Simulation summary

- monoclinic Rb2OsO4 [C2/m]: DFT-PBE theoretical minimum direct band gap 0.91 eV
- hexagonal Cs2NaAlF6 [P-6m2]: DFT-HSE06 theoretical minimum direct band gap 7.32 eV
- monoclinic ordered HgSe0.25S0.75 [Pm]: DFT-HSE06 theoretical minimum direct band gap 2.71 eV
- tetragonal AgGaSiS4 [I-4]: HSEsol theoretical minimum direct band gap 3.89 eV, mass per unit volume 3.69 g/cc
- orthorhombic Cs2SnO2S [Cmcm]: DFT-HSE06 theoretical minimum direct band gap 3.63 eV
- monoclinic Tb4N2Se3 [C2/m]: DFT-HSE06 (remark: 4f levels left out) theoretical minimum direct band gap 2.25 eV
- scheelite-type PbWO4 [I41/a]: r2SCANh theoretical minimum direct band gap 4.51 eV, mass per unit volume 8.40 g/cc, E_hull (compound itself excluded from the hull) -65 meV atom⁻¹ [experimental value: optical gap = 4.3 eV (exciton peak from polarized reflectivity), density = 8.24 g/cm³]
- orthorhombic Li2NiO2: DFT-HSE06 theoretical minimum direct band gap 4.15 eV
- orthorhombic Lu3TaO7 [Pnma]: r2SCANh theoretical minimum direct band gap 4.90 eV, mass per unit volume 9.75 g/cc, E_hull (compound itself excluded from the hull) 28 meV atom⁻¹
- Li2Si2O5 [C2221]: DFT-HSE06 theoretical minimum direct band gap 7.35 eV
- trigonal RaMg2Bi2 [P-3m1]: DFT-HSE06 theoretical minimum direct band gap 0.85 eV
- tetragonal NaZnSb [P4/nmm]: DFT-HSE06 theoretical minimum direct band gap 0.07 eV, mass per unit volume 4.73 g/cc, E_hull (compound itself excluded from the hull) 6 meV atom⁻¹
- tetragonal Tl4TeO5 [I4/m]: DFT-HSE06 theoretical minimum direct band gap 1.79 eV
- tetragonal FrIF [I4/mmm]: DFT-HSE06 theoretical minimum direct band gap 2.91 eV
- trigonal LuAlWO6 [P312]: DFT-HSE06 theoretical minimum direct band gap 4.74 eV, mass per unit volume 7.76 g/cc
- Cs2Pt3Te2O12 [C2/m]: DFT-HSE06 theoretical minimum direct band gap 2.75 eV
- Rb2Li2SnO4 [P-1]: DFT-HSE06 theoretical minimum direct band gap 4.23 eV, mass per unit volume 4.09 g/cc
- trigonal RbAl2NbO6 [P-31m]: DFT-HSE06 theoretical minimum direct band gap 4.81 eV
- tetragonal CdInGaTe4 [I-4]: DFT-HSE06 theoretical minimum direct band gap 1.86 eV
- rhombohedral Sr2NBr [R-3m]: DFT-HSE06 theoretical minimum direct band gap 2.91 eV
- orthorhombic ordered In0.5Ga0.5I [Pmma]: DFT-HSE06 theoretical minimum direct band gap 1.83 eV
- Ba2HfZrO6 [Fm-3m]: DFT-HSE06 theoretical minimum direct band gap 4.91 eV
- monoclinic Ac2NiPdO6 [C2/m]: r2SCAN+U theoretical minimum direct band gap 1.66 eV
- PdSe2Cl6 [P-1]: DFT-HSE06 theoretical minimum direct band gap 2.93 eV
- β-Ag3SBr: HSE06+D3 theoretical minimum direct band gap 2.85 eV, mass per unit volume 6.49 g/cc, E_hull (compound itself excluded from the hull) 90 meV atom⁻¹
- orthorhombic Ba2ZnP2 [Ibam]: DFT-HSE06 theoretical minimum direct band gap 1.43 eV
- Th3P4-type Ti3N4: DFT-HSE06 theoretical minimum direct band gap 1.05 eV
- triclinic CsSnBr3 [P-1]: DFT-HSE06 theoretical minimum direct band gap 1.81 eV
- CuZn2BS4 [I-42m]: DFT-HSE06 theoretical minimum direct band gap 3.40 eV
- Cs4Sn3Br12 [R-3m]: DFT-HSE06 theoretical minimum direct band gap 0.99 eV
- tetragonal ordered CsI0.75Cl0.25 [P4/mmm]: DFT-HSE06 theoretical minimum direct band gap 4.83 eV
- hexagonal NaBeAs [P-6m2]: DFT-HSE06 theoretical minimum direct band gap 2.05 eV